Benchmark for C8H8Br2CdN2S2 (P-1)

Volume: calculated: r2SCAN+rVV10 13.22 Å³/atom | lab: 13.79 Å³/atom (298 K, diffraction)